According to PBE+D3(BJ), MoZrSe4 [Cm, #8] has a volume of 21.4 Å³/atom.
According to MACE-MPA-0 (machine-learned potential), CdMg2O3 [Immm, #71] has a volume of 11.1 Å³/atom.
At the rev-vdW-DF2 level, NaCl shows a volume of 22.6 Å³/atom. Experiment gives it a volume of 21.99 Å³/atom (293 K, diffraction).
According to r²SCAN+D4, Ga2Al2SiO8 [C2/m] has a volume of 10.0 Å³/atom.
At the Tersoff (force field) level, moganite (SiO2) shows a volume of 14.1 Å³/atom. When SiO2 (C2/c) is measured, the volume is 12.67 Å³/atom (298 K, diffraction).
At the PBE level, ZrGeO4 [I-4m2, #119] shows a volume of 12.7 Å³/atom. When ZrGeO4 (I41/a) is measured, the volume is 10.41 Å³/atom (diffraction).
According to PBE, SnGe2 [P-3m1, #164] has a volume of 28.1 Å³/atom.
According to PET-MAD-S 1.6 (machine-learned potential), scheelite-type YAsO4 [I41/a] has a volume of 11.7 Å³/atom. As measured, YAsO4 (I41/amd) has a volume of 12.40 Å³/atom (diffraction).
At the PBEsol level, rhombohedral CsGeI3 shows a volume of 40.6 Å³/atom. Measurements on it find a volume of 42.79 Å³/atom (293 K, diffraction).
At the PBE level, GeSc2Se2Te2 [Imm2, #44] shows a volume of 26.8 Å³/atom.
According to SevenNet-0 (machine-learned potential), ordered Ge0.8Si0.2 [C2/m, #12] has a volume of 22.8 Å³/atom.
At the PBEsol level, W2Ti [P-3m1, #164] shows a volume of 15.6 Å³/atom.
According to PBE, PbSr [P21/m, #11] has a volume of 37.3 Å³/atom. When PbSr (Cmcm) is measured, the volume is 35.66 Å³/atom (diffraction).
According to PET-MAD-S 1.6+D3(BJ) (machine-learned potential), ordered Cd0.5Hg0.5S [Pmn21, #31] has a volume of 25.4 Å³/atom.
According to PBE, Ga2B2SbP3 [Fmm2] has a volume of 17.6 Å³/atom.
According to PET-OMat-S (machine-learned potential), ordered Cs0.25K0.75Cl [R-3m, #166] has a volume of 35.2 Å³/atom.
At the SevenNet-l3i5 (machine-learned potential) level, ordered Cs0.75K0.25Br [Im-3m, #229] shows a volume of 40.5 Å³/atom.
According to EAM (force field), AuPt3 [Pm-3m, #221] has a volume of 15.5 Å³/atom.
According to GFN1-xTB (tight binding), Ga2AlIn9N12 [P31m, #157] has a volume of 16.1 Å³/atom.
At the PBE level, NiRuGeSi [P21, #4] shows a volume of 13.1 Å³/atom.
At the PBEsol+U level, ordered Cd0.5Zn0.5Al0.5Ga1.5O4 [R3m, #160] shows a volume of 10.7 Å³/atom.
According to PBE, Ga2Co [P4/mmm, #123] has a volume of 14.7 Å³/atom.
At the PET-MAD-S 1.6 (machine-learned potential) level, MoN [P63/mmc] shows a volume of 10.0 Å³/atom. In the lab, MoN (P63mc) shows a volume of 10.01 Å³/atom (diffraction).
At the PET-OMat-S (machine-learned potential) level, HfMgN2 [I-42d, #122] shows a volume of 14.3 Å³/atom.